Calculated properties

With PET-OMat-S (machine-learned potential), we obtain for ordered Sn0.5Ge0.5S2 in I-4, #82 a V/N of 28.1 Å^3/atom.
With MACE-MPA-0 (machine-learned potential), we obtain for BaZrGe2 in Pmn21, #31 a V/N of 24.8 Å^3/atom.
With GGA-PBE, we obtain for ordered Cd0.5Zn0.5Se0.75S0.25 in Fmm2, #42 a V/N of 25.6 Å^3/atom.
With DFT-LDA, we obtain for Sr2MoCrO6 in P4/mmm, #123 (remark: not the ground state) a V/N of 11.4 Å^3/atom.
Calculations on Ti2Pd3 in Cmcm, #63 with GGA-PBE yield a V/N of 15.7 Å^3/atom. Measurements on it find a volume of 15.33 Å³/atom (diffraction).
With DFT-LDA, we obtain for Ca2ZnN2 in I4/mmm, #139 a V/N of 15.2 Å^3/atom. When it is measured, the volume is 16.26 Å³/atom (diffraction).
With MACE-MPA-0 (machine-learned potential), we obtain for ordered W0.2Mo0.8C in Amm2, #38 a V/N of 10.3 Å^3/atom.
With PET-MAD-S 1.6 (machine-learned potential), we obtain for ordered Sc0.5In0.5N in Pmmn, #59 a V/N of 11.9 Å^3/atom.
With MACE-MPA-0+D3(BJ) (machine-learned potential), we obtain for TiSiN2O in Cc, #9 (remark: doubtful: it relaxed to a cell whose proportions differ from the given one's by over 8%) a V/N of 13.4 Å^3/atom.
With GGA-PBE, we obtain for rock-salt ZrN in Fm-3m, #225 a V/N of 12.1 Å^3/atom. When it is measured, the volume is 11.99 Å³/atom (diffraction).
Calculations on RuCuAl in F-43m, #216 with r²SCAN yield a V/N of 14.9 Å^3/atom.
Calculations on cubic V3Si with SevenNet-0 (machine-learned potential) yield a V/N of 13.0 Å^3/atom. Experiment gives it a volume of 13.03 Å³/atom (diffraction).